At the PBEsol level, wurtzite InAs (P63mc) shows a mean atomic volume of 28 Å^3/atom. In experiments on InAs (F-43m), the volume is 27.79 Å³/atom (diffraction).
At the HSE06 level, delafossite copper indium oxide shows a lowest zone-centre optic mode frequency (negative when imaginary) of 125.9 cm-1.
According to HSE06, ZrFe4Au (F-43m) ((001) in-plane biaxial strain of -1%) has a DOS near EF (about ±0.2 eV) of 0.518 states/eV per atom, a spin polarization near EF of -8.03 %, a largest single-site spin moment (m_max) of 2.998 Bohr magnetons, a strain energy per atom of 2.143 meV/atom and an average in-plane stress (tensile positive) of -2.446 GPa.
According to HSE06, InAlP2 (R3m) has a computed minimum direct band gap of 2.267 eV. As measured, Al0.5In0.5P (alloy, F-43m) has a smallest direct gap of 2.69 eV (film, 5 K).
At the PBEsol+D3(BJ) level, ordered Mg0.5Cd0.5S (P-4m2) ((001) in-plane biaxial strain of -1.2%) shows a mean atomic volume of 23 Å^3/atom.
At the r2SCAN+D3(BJ) level, HfSn2S5Se (Cm) shows a lowest zone-centre optic mode frequency (negative when imaginary) of 36.69 cm-1.
At the MS1 level, diplatinum silicide (I4/mmm) ((100) in-plane biaxial strain of -2.4%) shows a DOS near EF (about ±0.2 eV) of 0.282 states/eV per atom, a mean magnitude of the group velocity on the Fermi surface of 8.799 10⁵ m/s, a strain energy per atom of 14.63 meV/atom and an average in-plane stress (tensile positive) of -6.692 GPa.
At the PBEsol level, LiICl2 (P63/mmc) shows a computed electronic band gap of 0.7 eV.